Simulation summary

| Compound | Space group | Case | Functional | Cell volume per atom [A^3/atom] | measured |
|---|---|---|---|---|---|
| L12 Pt3In | - | - | vdW-DF-C09 | 16.1 | volume 15.86 Å³/atom (diffraction) |
| cubic barium dichloride | - | - | DFT (PBEsol) | 31.7 | volume 32.95 Å³/atom (diffraction) |
| Zr2Ni | I4/mcm | - | DFT (r2SCAN) | 18.3 | volume 18.47 Å³/atom (diffraction) |
| rock-salt lithium chloride | - | - | DFT (PBE) | 17.1 | volume 17.00 Å³/atom (diffraction) |
| K2PtBr4 | P4/mmm | +1% biaxial strain in the (001) plane | DFT (PBEsol) | 33.6 | - |
| In2NP | #115 | - | MACE-MPA-0 (machine-learned potential) | 20.5 | - |
| C15 TaV2 | #227 | at 2 GPa | DFT (PBEsol) | 14.5 | TaV2 (Fd-3m) at ambient pressure: volume 15.29 Å³/atom (diffraction) |
| AlBNP | #156 | +2.4% biaxial strain in the (0001) plane | DFT (PBEsol) | 11.9 | - |
| NaCl-type caesium fluoride | - | - | DFT (LDA) | 24.5 | volume 27.11 Å³/atom (diffraction) |
| ordered Cs0.25Li0.75F | #221 | - | PET-OMAD-S (machine-learned potential) | 16.3 | - |
| hcp scandium | #194 | at 4 GPa | DFT (PBEsol) | 22.2 | Sc (P63/mmc) at ambient pressure: volume 24.81 Å³/atom (diffraction) |
| VNb | #221 | - | DFT (r2SCAN) | 15.7 | - |
| SrAg2Si2 | #139 | - | DFT (r2SCAN) | 20.2 | volume 20.11 Å³/atom (diffraction) |
| ordered W0.5Mo0.5N | #25 | - | DFT (PBEsol) | 10.0 | - |
| aluminium (Al) | - | - | DFT (PBE) | 16.5 | volume 16.41 Å³/atom (diffraction) |
| zinc-blende InP | F-43m | at 4 GPa | PET-OMAD-S (machine-learned potential) | 24.1 | InP (F-43m) at ambient pressure: volume 25.03 Å³/atom (diffraction) |
| zinc-blende SiGe | F-43m | at 1 GPa | Tersoff (force field) | 21.0 | - |
| rock-salt lead monotelluride | #225 | - | GFN1-xTB (tight binding) | 30.2 | volume 33.60 Å³/atom (diffraction) |
| 3C-carborundum | #216 | -2% uniaxial strain along [110] | DFT (r2SCAN) | 10.2 | unstrained SiC (F-43m): volume 10.35 Å³/atom (diffraction) |
| HfGeN2 | #187 | - | DFT (r2SCAN) | 12.6 | - |
| TaMo2Pt | #131 | - | EAM (force field) | 16.6 | - |
| Cs2NaYCl6 | Fm-3m | - | PET-OMat-S (machine-learned potential) | 32.4 | volume 30.97 Å³/atom (diffraction) |
| rock-salt ZnO | Fm-3m | at 3 GPa | DFT (PBEsol) | 9.6 | ZnO (P63mc) at ambient pressure: volume 11.80 Å³/atom (diffraction) |
| hcp Y | P63/mmc | at 2 GPa | SCAN | 31.8 | Y (P63/mmc) at ambient pressure: volume 33.18 Å³/atom (diffraction) |
| α-Sn | Fd-3m | - | PET-OMAD-S (machine-learned potential) | 34.8 | volume 34.19 Å³/atom (diffraction) |
| rock-salt HfN | Fm-3m | - | DFT (PBE) | 11.8 | volume 11.53 Å³/atom (diffraction) |
| NaAg2 | #227 | - | SevenNet-0 (machine-learned potential) | 21.7 | volume 20.72 Å³/atom (diffraction) |
| antifluorite dilithium telluride | - | -1.2% uniaxial strain along [111] | DFT (PBEsol) | 22.2 | unstrained Li2Te (Fm-3m): volume 22.93 Å³/atom (diffraction) |
| hexagonal tungsten monocarbide | - | -1.2% uniaxial strain along [0001] | DFT (r2SCAN) | 10.3 | unstrained WC (P-6m2): volume 10.32 Å³/atom (diffraction) |
| zinc-blende boron monophosphide | #216 | -1% uniaxial strain along [111] | GFN1-xTB (tight binding) | 11.9 | unstrained BP (F-43m): volume 11.77 Å³/atom (diffraction) |
| gallium monoarsenide (GaAs) | - | +1.5% uniaxial strain along [001] | DFT (PBE) | 23.9 | unstrained GaAs (F-43m): volume 22.59 Å³/atom (diffraction) |
| zinc-blende boron monoarsenide | - | +0.75% biaxial strain in the (001) plane | GFN1-xTB (tight binding) | 13.2 | unstrained BAs (F-43m): volume 13.63 Å³/atom (diffraction) |